Calculated properties

Within SevenNet-l3i5 (machine-learned potential), Sr3FeWO7 (space group No. 107) (remark: without LO-TO splitting) is found to have a highest phonon wavenumber at q = 0 (without LO–TO splitting) of 715 cm-1.

CsCl-type RbCl (+2.4% biaxial strain in the (110) plane) was studied in DFT (PBEsol) (remark: without LO-TO splitting), where its highest phonon wavenumber at q = 0 (without LO–TO splitting) equals 105 cm-1. When RbCl (Fm-3m) is measured, the highest zone-centre phonon is 118 cm⁻¹ (film, far-infrared transmission).

Within DFT (r2SCAN), PtP2 (space group No. 15) (remark: without LO-TO splitting) is found to have a highest phonon wavenumber at q = 0 (without LO–TO splitting) of 486 cm-1.

PtZnSi (space group No. 216) was studied in DFT (PBEsol) (remark: without LO-TO splitting), where its highest phonon wavenumber at q = 0 (without LO–TO splitting) equals 242 cm-1.

Within PET-OMat-S (machine-learned potential), Na2O (space group No. 224) (at 2 GPa) (remark: without LO-TO splitting) is found to have a highest phonon wavenumber at q = 0 (without LO–TO splitting) of 470 cm-1.

PdAs2 (space group No. 205) was studied in DFT (r2SCAN) (remark: without LO-TO splitting), where its highest phonon wavenumber at q = 0 (without LO–TO splitting) equals 266 cm-1.

Within DFT (PBEsol), CaSrO4 (space group No. 97) (remark: without LO-TO splitting) is found to have a highest phonon wavenumber at q = 0 (without LO–TO splitting) of 875 cm-1.

ScGaO3 (space group No. 155) (on the lattice of ScAlO3) was studied in DFT (PBE) (remark: without LO-TO splitting), where its highest phonon wavenumber at q = 0 (without LO–TO splitting) equals 688 cm-1.

TiCoAl2 (space group No. 225) was studied in DFT (PBE) (remark: without LO-TO splitting), where its highest phonon wavenumber at q = 0 (without LO–TO splitting) equals 349 cm-1.

Sr2BiTaO6 (space group No. 123) was studied in MACE-MPA-0 (machine-learned potential) (remark: without LO-TO splitting), where its highest phonon wavenumber at q = 0 (without LO–TO splitting) equals 751 cm-1.

Within PET-OMat-S (machine-learned potential), MnCoTe2S2 (space group No. 6) (remark: without LO-TO splitting) is found to have a highest phonon wavenumber at q = 0 (without LO–TO splitting) of 338 cm-1.

Within MACE-MPA-0 (machine-learned potential), CaMgV2P4 (space group P4/mmm) (remark: without LO-TO splitting) is found to have a highest phonon wavenumber at q = 0 (without LO–TO splitting) of 429 cm-1.

Within DFT (PBEsol), orthorhombic NaTaO3 (space group Pnma) (at 2 GPa) (remark: without LO-TO splitting) is found to have a highest phonon wavenumber at q = 0 (without LO–TO splitting) of 945 cm-1.

Within DFT (PBEsol), Ca3ZnSe4 (space group Pm-3m) (remark: without LO-TO splitting) is found to have a highest phonon wavenumber at q = 0 (without LO–TO splitting) of 227 cm-1.

Within DFT (r2SCAN), Ruddlesden-Popper Sr2TiO4 (space group I4/mmm) (remark: without LO-TO splitting) is found to have a highest phonon wavenumber at q = 0 (without LO–TO splitting) of 564 cm-1. As measured, it has a highest zone-centre phonon of 578 cm⁻¹ (powder, Raman).

Within DFT (PBEsol), SnSrTiZrO6 (space group No. 216) (remark: without LO-TO splitting) is found to have a highest phonon wavenumber at q = 0 (without LO–TO splitting) of 840 cm-1.

InGaSb2 (space group No. 156) was studied in DFT (LDA) (remark: without LO-TO splitting), where its highest phonon wavenumber at q = 0 (without LO–TO splitting) equals 211 cm-1.

Within DFT (PBE), δ-WN (remark: without LO-TO splitting) is found to have a highest phonon wavenumber at q = 0 (without LO–TO splitting) of 458 cm-1.

Within DFT (PBEsol), L10 FeNi (space group No. 123) (-1% biaxial strain in the (001) plane) (remark: without LO-TO splitting) is found to have a highest phonon wavenumber at q = 0 (without LO–TO splitting) of 301 cm-1.

A sheet of Ga2TeSe (+4.5% uniaxial strain along a shortest lattice vector, other dimensions held) was studied in PET-OMat-S+D3(BJ) (machine-learned potential) (remark: without LO-TO splitting), where its highest phonon wavenumber at q = 0 (without LO–TO splitting) equals 279 cm-1.

HfNF (space group No. 216) was studied in DFT (r2SCAN) (remark: without LO-TO splitting), where its highest phonon wavenumber at q = 0 (without LO–TO splitting) equals 558 cm-1.

HgZnSTe (space group No. 160) (at 8 GPa) was studied in DFT (LDA) (remark: without LO-TO splitting), where its highest phonon wavenumber at q = 0 (without LO–TO splitting) equals 375 cm-1.

NbTiCoSi2 (space group I-4m2) was studied in PET-OMat-S (machine-learned potential) (remark: without LO-TO splitting), where its highest phonon wavenumber at q = 0 (without LO–TO splitting) equals 545 cm-1.

Within GFN1-xTB (tight binding), zinc-blende InP (+2.4% biaxial strain in the (001) plane) (remark: without LO-TO splitting) is found to have a highest phonon wavenumber at q = 0 (without LO–TO splitting) of 323 cm-1. As measured, unstrained InP (zinc blende (B3), F-43m) has a highest zone-centre phonon of 306.9 cm⁻¹ (confocal micro-Raman).

TiW (space group No. 65) (+3% biaxial strain in the (010) plane, other dimensions held) was studied in DFT (PBE) (remark: without LO-TO splitting), where its highest phonon wavenumber at q = 0 (without LO–TO splitting) equals 195 cm-1.

InBN2 (space group No. 166) was studied in DFT (PBE) (remark: without LO-TO splitting), where its highest phonon wavenumber at q = 0 (without LO–TO splitting) equals 619 cm-1.

Within MACE-MPA-0 (machine-learned potential), InAlHf2O6 (space group No. 123) (remark: without LO-TO splitting) is found to have a highest phonon wavenumber at q = 0 (without LO–TO splitting) of 792 cm-1.

Ag4SrSe2I2 (space group P4/mmm) was studied in DFT (PBEsol) (remark: without LO-TO splitting), where its highest phonon wavenumber at q = 0 (without LO–TO splitting) equals 198 cm-1.

Within rigid-ion Morse (force field), MgZn5O6 (space group No. 146) (remark: without LO-TO splitting) is found to have a highest phonon wavenumber at q = 0 (without LO–TO splitting) of 652 cm-1.

1T-HfS2 (space group P-3m1) (-2% uniaxial strain along [1-100]) was studied in r2SCAN+D3(BJ)-ATM (remark: without LO-TO splitting), where its highest phonon wavenumber at q = 0 (without LO–TO splitting) equals 339 cm-1. Experimentally, unstrained HfS2 (P-3m1) has a highest zone-centre phonon of 336 cm⁻¹ (single crystal, Raman scattering).

HfGeO4 (space group P-4m2) was studied in MACE-MPA-0 (machine-learned potential) (remark: without LO-TO splitting), where its highest phonon wavenumber at q = 0 (without LO–TO splitting) equals 708 cm-1.

Sr2TiRuO6 (space group No. 87) was studied in SevenNet-0 (machine-learned potential) (remark: without LO-TO splitting), where its highest phonon wavenumber at q = 0 (without LO–TO splitting) equals 727 cm-1.